DFT results

According to HSE06, BiPbPtO6 [P312] (+2.4% (0001) biaxial strain, out-of-plane dimension fixed) has a lowest optical phonon at the zone centre (negative if imaginary) of 77.72 cm⁻¹. At the PET-OMAD-S (machine-learned potential) level, Al6P2AsSb3 [P3m1] ((11-20) biaxial strain, ε = +1.5%) shows a lowest optical phonon at the zone centre (negative if imaginary) of 35.52 cm⁻¹. According to r2SCAN, Sn2ZnY [P4/nmm] ((001) biaxial strain, ε = -0.5%) has a lowest optical phonon at the zone centre (negative if imaginary) of 51.40 cm⁻¹. According to r2SCAN, PbFe2Ca3O9 [P-3m1] has a lowest optical phonon at the zone centre (negative if imaginary) of -185.6 cm⁻¹. At the PBEsol level, BiAgF4 [I4_1/amd] ((001) biaxial strain, ε = +0.8%) shows a lowest optical phonon at the zone centre (negative if imaginary) of 43.80 cm⁻¹. At the SevenNet-l3i5 (machine-learned potential) level, ordered PrCuGe0.5Sn0.5 [P-6m2] shows a lowest optical phonon at the zone centre (negative if imaginary) of -34.82 cm⁻¹. At the r2SCAN level, CuAu-type In0.5Ga0.5As (uniaxial [001] strain of +2%) (remark: doubtful: the differences between the cells may be largely numerical noise or rounding) shows a lowest optical phonon at the zone centre (negative if imaginary) of 67.33 cm⁻¹. According to r2SCAN, In3Co2 [P-3m1] has a lowest optical phonon at the zone centre (negative if imaginary) of 93.50 cm⁻¹. At the PBEsol level, LuBiO4 [C2/c] shows a lowest optical phonon at the zone centre (negative if imaginary) of 85.83 cm⁻¹. At the PET-OMat-S (machine-learned potential) level, MoTa2HfO6 [R3] shows a lowest optical phonon at the zone centre (negative if imaginary) of 56.61 cm⁻¹. At the PBEsol level, HfGe3O8 [Pm] shows a lowest optical phonon at the zone centre (negative if imaginary) of 76.74 cm⁻¹, a mean electronic relative permittivity of 3.466 and a long-wavelength refractive index (mean over directions) of 1.862. According to PBEsol, PbSi3 [C2/m] has a lowest optical phonon at the zone centre (negative if imaginary) of 25.36 cm⁻¹. According to HSE06+D3, MgSiO3 [P2_1/m] has a lowest optical phonon at the zone centre (negative if imaginary) of 109.7 cm⁻¹. According to MACE-MPA-0 (machine-learned potential), W4AlC2As [P-6m2] has a lowest optical phonon at the zone centre (negative if imaginary) of 48.13 cm⁻¹. At the PBEsol level, SnSrO3 [Pm-3m] (under 10 GPa) shows a lowest optical phonon at the zone centre (negative if imaginary) of 93.13 cm⁻¹, a mean electronic relative permittivity of 4.148, a long-wavelength refractive index (mean over directions) of 2.037 and a birefringence (extraordinary less ordinary index) of 0.000. According to PBEsol, BPO4 [F-43m] has a lowest optical phonon at the zone centre (negative if imaginary) of -175.2 cm⁻¹, a mean electronic relative permittivity of 2.288, a long-wavelength refractive index (mean over directions) of 1.513 and a birefringence (extraordinary less ordinary index) of 0.000. Experiment gives BPO4 (I-4) a size of the birefringence of 0.0056 (at 589 nm). Experiment gives BPO4 (quartz type, P3121) a refractive index of 1.642 (at 589 nm, mean index). Experiment gives BPO4 (tetragonal I-4) an electronic permittivity of 2.7 (single crystal, in the basal plane, 300 K, FTIR reflectivity).